With DFT (r2SCAN), we obtain for the (100) surface of BaAg2Zn2 (I4/mmm) (4.7 Å film) a computed band-gap energy of 0.0 eV.

Calculations on the (001) surface of NbRhPt3 (Cmcm) (5.8 Å film) with hybrid DFT (HSE06) yield a computed band-gap energy of 0.0 eV.

Calculations on La2PdPtPAsO2 (#25) with MS-B86bl yield a computed band-gap energy of 0.0 eV.

With HISS, we obtain for the (11-20) surface of YbZn2As2 (P-3m1) (6.2 Å film) a computed band-gap energy of 1.1 eV.

In experiments on NbTe2 (C2/m), the band gap is 0 eV (a metal, no gap). Calculations on NbTe2 (#194) with HSE06+D3(BJ) yield a computed band-gap energy of 0.0 eV.

Calculations on Li5ZnCu (#5) with HSE12 yield a computed band-gap energy of 0.0 eV.

With mBEEF, we obtain for the (100) surface of Pt2PdB (Cmcm) (8.4 Å film) a computed band-gap energy of 0.0 eV.

With hybrid DFT (HSE06), we obtain for the (100) facet of NaPdTl2F6 (#139) (5.9 Å thick) a computed band-gap energy of 0.0 eV.

With DFT (r2SCAN), we obtain for the (100) facet of BaSr2O3 (#71) (7.4 Å thick) a computed band-gap energy of 2.2 eV.

Calculations on the (100) facet of Ni6SnTe2 (#107) (3.7 Å thick) with DFT (r2SCAN) yield a computed band-gap energy of 0.0 eV.

With hybrid DFT (HSE06), we obtain for the (11-20) facet of Sr2NiCuP2 (#187) (4.0 Å thick) (remark: doubtful) a computed band-gap energy of 0.3 eV.

With PBEsol+DMFT, we obtain for Ti6O2N (#136) a computed band-gap energy of 0.0 eV.